GGA-PBEsol predicts that hexagonal lanthanum oxysulfide (uniaxial strain ε = -1.2% along [0001]) has a theoretical Eg of 3.0 eV.
GGA-PBEsol predicts that cadmium gallate spinel (uniaxial strain ε = +2% along [110]) (remark: doubtful: the k-points may have missed a band edge, or a crossing of bands) has a theoretical Eg of 1.4 eV. In experiments on unstrained CdGa2O4 (Fd-3m), the band gap is 3.5 eV (powder, diffuse reflectance).
GGA-PBEsol gives RhCoPt2 (C2/m) (uniaxial strain ε = -1% along [001]) a theoretical Eg of 0.0 eV.
HSE06@PBE gives Cs3BrI2 (C2/m) (under biaxial strain of +3% in the (010) plane) a theoretical Eg of 4.7 eV.
GFN1-xTB (tight binding) gives Ge3Si7 (R3m) (under biaxial strain of +2% in the (0001) plane) a theoretical Eg of 0.2 eV. When Si0.70Ge0.30 (alloy, amorphous) is measured, the optical gap is 1.5 eV (film, hydrogenated amorphous alloy).
HSE03 predicts that In2AlP2As (P3m1) has a theoretical Eg of 1.2 eV.
revTPSS gives CdZnSn4O10 (Amm2) (on the lattice of MgZnSn4O10) a theoretical Eg of 1.0 eV.
r²SCAN predicts that IrAl (Pnma) has a theoretical Eg of 0.0 eV.
PBE+D3 predicts that In2NAs (P3m1) (under biaxial strain of -1% in the (0001) plane) has a theoretical Eg of 0.0 eV.
GW (G₀W₀@LDA) predicts that 2H-tungsten diselenide (under biaxial strain of -1% in the (0001) plane) (remark: doubtful) has a theoretical Eg of 1.1 eV. When unstrained WSe2 (2H, P63/mmc) is measured, the band gap is 1.2 eV.
HSE06@PBE gives rock-salt calcia (Fm-3m) (at 6 GPa) a theoretical Eg of 5.6 eV. In experiments on CaO (NaCl type, Fm-3m) at ambient pressure, the band gap is 7.0 eV (approximate value).
LDA predicts that Na5Sr2As3 (I4/mmm) (remark: doubtful: the gap is so narrow that the bands may be crossed or inverted) has a theoretical Eg of 0.1 eV.
optB88-vdW gives RuCoSnAl (P4mm) a theoretical Eg of 0.0 eV.
LAK gives NaSn2 (I4/mmm) a theoretical Eg of 0.0 eV.
HSE06@PBE gives GaAlSb2 (R3m) (under biaxial strain of +1.2% in the (0001) plane) a theoretical Eg of 0.5 eV.
GGA-PBEsol gives TaMo (Cmmm) (+1.6% biaxial strain in the (001) plane, other dimensions held) a theoretical Eg of 0.0 eV.
GW (G₀W₀@PBE) predicts that AlYO3 (P3m1) (at 2 GPa) has a theoretical Eg of 4.6 eV.
GGA-PBE gives HfTiZr2S8 (C222) (under biaxial strain of +3% in the (100) plane, other dimensions fixed) a theoretical Eg of 0.4 eV.
LDA gives Ba2TiSnO6 (P4/mmm) (at 4 GPa) a theoretical Eg of 1.9 eV.
B3LYP predicts that BNbO4 (Cmmm) has a theoretical Eg of 2.4 eV.
RPBE+SOC predicts that germanium antimonide (Fm-3m) (under biaxial strain of +3% in the (001) plane) has a theoretical Eg of 0.0 eV.
HSE06@PBE predicts that potassium yttrium tetrafluoride (R-3m) has a theoretical Eg of 9.4 eV.
GGA-PBE gives α-cesium chloride a theoretical Eg of 5.0 eV. In the lab, it shows a band gap of 8.3 eV.
r²SCAN gives In4AlP3Sb2 (Cm) a theoretical Eg of 0.3 eV.
revPBE predicts that ZrTa2C3 (C2/m) (under biaxial strain of +0.75% in the (001) plane) has a theoretical Eg of 0.0 eV.
GGA-PBE gives HfZrS4 (P2/m) (+4.5% [010]/[100] shear strain) a theoretical Eg of 0.7 eV.
LDA predicts that Ge3Ga2Se6 (R3m) has a theoretical Eg of 0.0 eV.
MS2 predicts that Sn3Ge2Si (Cm) (-3.6% uniaxial strain along [100]) has a theoretical Eg of 0.0 eV.
HSE06+D3(BJ) gives a two-dimensional structure of lead(II) selenide a theoretical Eg of 2.6 eV.
HSE03 gives HfPtS4 (P2/m) (+0.75% biaxial strain in the (100) plane) a theoretical Eg of 1.1 eV.
GW (G₀W₀@PBE) predicts that Sn4SSeTe2 (Pm) (+1.6% biaxial strain in the (001) plane, other dimensions held) has a theoretical Eg of 0.9 eV.
HSE06@PBE gives chalcopyrite cadmium silicon arsenide a theoretical Eg of 1.3 eV. In experiments on it, the band gap is 1.6 eV (chalcopyrite, 298 K).